At the DFT-PBEsol level, Li3Mg3Hg2 (#187) (remark: doubtful) shows a density of electronic states g(E) within roughly 0.4 eV on either side of the Fermi level of 0.341 states/eV per atom.
According to DFT-PBEsol, SnGeSeTe (#160) (remark: without LO-TO splitting) has a maximum zone-center phonon frequency (no LO-TO splitting) of 165 cm^-1.
According to DFT-r2SCAN, a (010)-oriented surface of sinoite (disilicon dinitride oxide) (d_slab = 8.3 Å) has a VBM depth below vacuum of 6.75 eV.
According to BLYP, the (100) surface of MgCdZn3Se5 (Imm2) (8.2 Å film) (remark: doubtful: it includes the strain energy of another functional's geometry) has a surface energy per unit area of 0.29 J/m².
According to DFT-r2SCAN, the (001) surface of rock-salt PbTe (Fm-3m) (16.1 Å film) has a VBM depth below vacuum of 4.62 eV. When PbTe (Fm-3m) is measured, the ionisation energy is 5 eV (photoemission threshold).
According to PET-MAD-S 1.6+D3(BJ) (machine-learned potential), Sc4In2GaAlN8 (#8) has a bulk modulus B0 of 217 GPa.
According to DFT-r2SCAN, a (010)-oriented surface of In3GaSb4 (#8) (d_slab = 4.6 Å) has a computed minimum direct band gap of 1.535 eV.
At the DFT-HSE06 level, Au substituting for Co in CoAl2O4 (Fd-3m) (1 in 4) shows a computed maximum bandgap in the neighbourhood of the Fermi energy of 3.013 eV, a computed ε(lowest unoccupied) − ε(highest occupied) of 0.000 eV, a total spin magnetic moment of the cell of 2.001 Bohr magnetons and a largest atomic spin magnetic moment of 2.691 Bohr magnetons. Measurements on CoAl2O4 (Fd-3m) find a band gap of 3.9 eV (powder, nanostructure, diffuse reflectance).
According to DFT-PBEsol, Ga2Al2NAs3 (#6) (remark: doubtful) has a density of electronic states g(E) within roughly 0.4 eV on either side of the Fermi level of 0.130 states/eV per atom.
At the DFT (LDA) level, the (11-20) surface of CdPbSTe (R3m) (8.4 Å film) shows a VBM depth below vacuum of 5.12 eV.
According to PBE+D3(BJ), an isolated sheet of SnCuO2 (#99) (number of layers: 4) has a nearest-neighbor distance averaged over all atoms of 2.030 Å, a thickness d from the bottommost to the topmost atom of 14.07 Å and an average spacing between adjacent layers of 4.182 Å.
At the DFT-r2SCAN level, TaNbC2 (P4/mmm) (remark: doubtful) shows a density of electronic states g(E) within roughly 0.4 eV on either side of the Fermi level of 0.324 states/eV per atom.
At the rVV10 level, PtMo3Te5Se3 (#6) shows a density of 7.514 g/cm3, a nearest-neighbor distance averaged over all atoms of 2.667 Å, an a-axis lattice constant of 6.096 Å, a b lattice parameter of 3.509 Å, a unit-cell edge length c of 14.04 Å and a ∠(a, c) of the conventional cell of 92.11 deg.
According to DFT-HSE06, an isolated sheet of BiSbTe3 (#160) (number of layers: 2) has a computed minimum direct band gap of 0.734 eV.
At the PET-MAD-S 1.6 (machine-learned potential) level, a (100)-oriented surface of MnP-type zirconium monotelluride (#62) (d_slab = 3.7 Å) shows a surface energy per unit area of 1.28 J/m².
According to DFT-PBEsol, a (100)-oriented surface of LaRhSi3 (#107) (d_slab = 8.5 Å) (remark: doubtful) has a density of electronic states g(E) within roughly 0.2 eV on either side of the Fermi level of 0.482 states/eV per atom.
According to DFT-r2SCAN, a (001)-oriented surface of FeB-type lanthanum monosilicide (d_slab = 11.9 Å) (remark: doubtful: it includes the strain energy of another functional's geometry) has a surface energy per unit area of 1.15 J/m².
At the revPBE+D3(BJ) level, a (010)-oriented surface of Sr2CN2Cl2 (#12) (d_slab = 8.5 Å) shows a VBM depth below vacuum of 4.74 eV.
According to SCAN, Nb2SeS3Br4 (#8) has an electron band mass of 1.30 m₀.
According to PET-MAD-S 1.6 (machine-learned potential), Hg6MgZnS6Se2 (Cm) has a S-wave velocity of the polycrystalline material of 1.492 km s⁻¹ and an elastic Debye temperature θD of 169.9 K.
According to LAK, TaWS2Se2 (#156) has a density of electronic states g(E) within roughly 0.4 eV on either side of the Fermi level of 0.330 states/eV per atom.
According to SevenNet-0 (machine-learned potential), Zn substituting for Li in LiRuGa2 (Fm-3m) (1 in 8) has a substitutional energy of 0.89 eV.
According to DFT-r2SCAN, CdHg5Se6 (#6) (remark: doubtful: it includes the strain energy of another functional's geometry) has a formation energy of -0.33 eV atom⁻¹.
At the PBE+D3(BJ) level, an isolated sheet of claudetite I (arsenious oxide) (number of layers: 2) shows a nearest-neighbor distance averaged over all atoms of 1.819 Å, a thickness d from the bottommost to the topmost atom of 10.48 Å and an average spacing between adjacent layers of 6.510 Å.